Calculated properties

crystal & space group & system & theory & remark & result & experimental value \\
\hline
MoN & P6₃/mmc & Sn on the Mo site (Sn_{Mo}) (site 1 of 2), 1 of 16 replaced & DFT (PBEsol) & - & DOS near EF (about ±0.4 eV) 0.401 states/eV per atom & - \\
rock-salt ZrN(001) & Fm-3m & 9.2-Å-thick slab & DFT-LDA & - & E_vac − EF 2.56 eV & ZrN (Fm-3m): work function = 3.9 eV \\
Ga₅AlSb₆ & P3m1 & neutral Sb vacancy (V_{Sb}) (site 1 of 6), 36-atom cell, μi = μi(pure element) & DFT (PBE) & doubtful & defect formation energy 2.64 eV & - \\
Hf8C5 & R-3m & O substituting for C (site 3 of 3), 1 in 10 & MACE-MPA-0 (machine-learned potential) & - & substitution energy E_sub -3.67 eV & - \\
WSSe & P-3m1 & two-dimensional structure, 1L & DFT (PBEsol) & doubtful & average electron effective mass 0.60 m_e & - \\
ScAlIn₂O₆ & R3 & - & SevenNet-l3i5+D3(BJ) (machine-learned potential) & - & mean atomic volume 11.5 Å^3/atom & - \\
W₄Mo₃ & I4/mmm & - & r2SCAN meta-GGA & - & mean atomic volume 15.8 Å^3/atom & - \\
FeNi4 & I4/m & - & DFT (PBE) & - & a 5.593 Å; c 3.538 Å & - \\
BaTi₂As₂O & P4/mmm & neutral As self-interstitial (Asᵢ), 24-atom cell, μi = μi(pure element) & r2SCAN meta-GGA & doubtful: it includes the strain energy of another functional's geometry & defect formation energy 1.70 eV & - \\
AuTl₂ & I4/mcm & - & PET-OMAD-S (machine-learned potential) & - & mean atomic volume 24.3 Å^3/atom & volume = 24.60 Å³/atom (diffraction) \\
Mg₂Cd₄ZnHgTe₈ & Imm2 & - & DFT (PBE) & - & average bond length from Hg to its 4 closest atoms 2.871 Å & - \\
NiSe & P4/nmm & two-dimensional structure, layer count 2 & PBE+D3(BJ) & - & cleaving energy 0.87 J m⁻² & - \\
TiNbSi₄(010) & Amm2 & 7.0-Å-thick slab & DFT (PBE) & - & DOS near EF (about ±0.2 eV) 0.511 states/eV per atom & - \\
Ru₂CoAl₃ & Cmmm & neutral Ru vacancy (V_{Ru}), cell size N_atoms = 24 & r2SCAN+rVV10 & doubtful & DOS near EF (about ±0.4 eV) 0.494 states/eV per atom & - \\
InN & - & neutral N vacancy (V_{N}), In-rich limit, 36-atom supercell & DFT (PBEsol) & - & defect formation energy 1.50 eV & - \\
HfTiO4 & - & (001) film, about 7 Å thick (on the ordered crystal's own axes), with Se for the outermost O & WC & - & IP 5.97 eV & - \\
BiSbSTe₂ & R3m & two-dimensional structure, 1L & PBE0@PBE & doubtful & IP 5.62 eV & - \\
layered LiNbO₂(11-20) & - & 7.2-Å-thick slab & r2SCAN+D3(BJ)-ATM & doubtful: it includes the strain energy of another functional's geometry & specific surface energy 2.62 J m⁻² & - \\
W2SSe3 & P3m1 & neutral Se-on-W antisite (next to 6 Se), 24-atom cell, from the pure elements & DFT-LDA & doubtful: it includes the strain energy of another functional's geometry & defect formation energy 4.98 eV & - \\
CsKNO₈I & I-4m2 & - & DFT-LDA & doubtful: the cell and its end members may not have kept one structure & energy of mixing ΔE_mix (reference states: Cs₂NO₈I and K₂NO₈I, both in space group I-4m2) -4.163 meV/atom & - \\
rock-salt CsI & - & neutral Cs vacancy (V_{Cs}), cell size N_atoms = 32 & DFT (PBEsol) & - & mean outward relaxation of the nearest neighbours around the defect 0.141 Å; maximum host-atom displacement 0.141 Å & - \\
AuAg₃(001) & Pmmn & 14.9-Å-thick slab & DFT (PBEsol) & - & mean NN distance 2.828 Å; film thickness measured between the outermost atomic centers 13.73 Å; shortest interatomic contact 2.778 Å & - \\
Ta₆HgSn & Pm-3 & - & SevenNet-l3i5 (machine-learned potential) & - & incompressibility 186 GPa & - \\
TaTi & Pm-3m & - & r2SCAN meta-GGA & - & DOS near EF (about ±0.4 eV) 1.746 states/eV per atom; ΔE_mix vs. Im-3m Ta and Im-3m Ti 66.76 meV/atom & - \\